Simulation summary

crystal & symmetry & system & lab value & functional & volume [Å³/atom] \\
\hline
SiO2 & P6222 & - & volume 13.23 Å³/atom (diffraction) & RPBE & 14.1 \\
La₂PbS₄ & I-42d, #122 & -1.5% uniaxial strain along [110] & - & DFT (PBE) & 24.4 \\
HfMoO5 & C2 & - & - & DFT (PBE) & 12.6 \\
BaCrO₂ & P4/mmm, #123 & - & - & PET-OMat-S (machine-learned potential) & 16.4 \\
MgCdHgSe₃ & P3m1, #156 & - & - & PET-MAD-S 1.6 (machine-learned potential) & 28.3 \\
V₂TaNbSe₈ & C2/m, #12 & - & - & SevenNet-0 (machine-learned potential) & 21.0 \\
Ge5Si11 & Pm & -1% biaxial strain in the (001) plane & - & MACE-MPA-0 (machine-learned potential) & 20.9 \\
ilmenite-type CdTiO₃ & - & - & volume 11.85 Å³/atom (diffraction) & DFT (PBEsol) & 11.7 \\
ordered Sn₀.₅Ge₀.₅Se & R-3m, #166 & - & - & PET-OMat-S (machine-learned potential) & 25.2 \\
Si₅C₃Ge₂ & R3m, #160 & - & - & GFN1-xTB (tight binding) & 16.4 \\
GaB₄N₃P₂ & R3m, #160 & +3% biaxial strain in the (0001) plane & - & PET-OMAD-S (machine-learned potential) & 9.7 \\
GeO2 & Pa-3 & - & GeO2 (P42/mnm): volume 9.21 Å³/atom (diffraction) & DFT (PBEsol) & 8.7 \\
CrS2 & P-3m1 & -0.8% biaxial strain in the (0001) plane & - & rev-vdW-DF2 & 16.6 \\
ordered HgSe₀.₈Te₀.₂ & I-4m2, #119 & +0.5% uniaxial strain along [100] & - & DFT (PBEsol) & 30.1 \\
NaLiTaNbO₆ & R3, #146 & +3.6% uniaxial strain along [0001] & - & MACE-MPA-0+D3(BJ) (machine-learned potential) & 12.5 \\
LaLuSc₂O₆ & P-3m1, #164 & +0.5% biaxial strain in the (0001) plane & - & r2SCAN meta-GGA & 14.2 \\
Cd₂MgSeTe₂ & P3m1, #156 & +2% biaxial strain in the (0001) plane & - & SevenNet-l3i5+D3(BJ) (machine-learned potential) & 32.7 \\
GaB₃P₄ & Amm2, #38 & Ima2 order & - & PET-OMat-S (machine-learned potential) & 13.9 \\
Sn₂GePb & Pmm2, #25 & - & - & PET-MAD-S 1.6 (machine-learned potential) & 33.9 \\
B1 CdTe & - & - & CdTe (F-43m): volume 34.01 Å³/atom (diffraction) & DFT (PBE) & 28.8 \\
In5GaN6 & P31m & - & - & r2SCAN+D3(BJ)-ATM & 14.7 \\
Ni3Cd3Te4 & Pm & - & - & DFT (PBEsol) & 22.1 \\
GeSi₂ & Imma, #74 & at 1.5 GPa & - & DFT-LDA & 20.3 \\
Cd4CF4 & I4/mmm & - & - & r2SCAN meta-GGA & 13.6 \\